Task: estimate the RPBE result for Er-211 (BaEr<sub>2</sub>CuO<sub>5</sub>) (remark: in its own antiferromagnetic order; 4f moments left out).
Answer: net moment 0.00 μB/atom

Task: estimate the r2SCAN, corrected for spin-orbit coupling result for M'-YTaO<sub>4</sub> (P2/c).
Answer: energy of formation -3.56 eV/atom
As measured, it has a formation enthalpy of -2067 kJ/mol (M' monoclinic, powder, 298 K, oxide melt solution calorimetry with literature oxide enthalpies).

Q: What does vdW-DF2 give for CsCl-type CsI?
A: The volume is 51.6 Å³/atom.
Measurements on CsI (Pm-3m) find a volume of 47.62 Å³/atom (diffraction).

Task: estimate the r2SCANh result for Gd<sub>5</sub>Si<sub>3</sub> (P6<sub>3</sub>/mcm).
Answer: net moment 4.75 μB/atom

Task: estimate the SCAN result for NdScO<sub>3</sub> (Pnma).
Answer: isotropic shear modulus 90.0 GPa, isotropic Young's modulus 231 GPa, isotropic Poisson's ratio 0.282, elastic constant C11 290 GPa, elastic constant C12 115 GPa and elastic constant C13 132 GPa

Task: estimate the DFT-HSE06 result for CuP<sub>2</sub> (P2<sub>1</sub>/c).
Answer: calculated least direct gap 1.61 eV

Task: estimate the r2SCAN, harmonic result for α-KLuW<sub>2</sub>O<sub>8</sub> (remark: without LO-TO splitting).
Answer: top optical phonon 941 cm-1

Q: What does vdW-DF2 give for B1 PrAs?
A: The energy of formation is -1.52 eV/atom.
Experiment gives it a formation enthalpy of -73.4 kcal/mol (NaCl structure).

Task: estimate the vdW-DF2 result for Cu<sub>3</sub>N (Pm-3m).
Answer: volume 15.3 Å³/atom
In the lab, it shows a volume of 13.87 Å³/atom (diffraction).

Q: What does HSEsol give for n = 2 Ruddlesden–Popper Sr<sub>3</sub>Ti<sub>2</sub>O<sub>7</sub>?
A: The lattice constant a is 3.861 Å and the lattice constant c is 20.110 Å.
In experiments on it, a = 3.9 Å (Ruddlesden-Popper n=2).

Task: estimate the LAK result for ZnCo2O4 (Fd-3m).
Answer: volume 9.7 Å³/atom

Q: What does DFT-PBEsol give for Ni3(BO3)2 (Pnnm)?
A: The electronic permittivity is 7.43.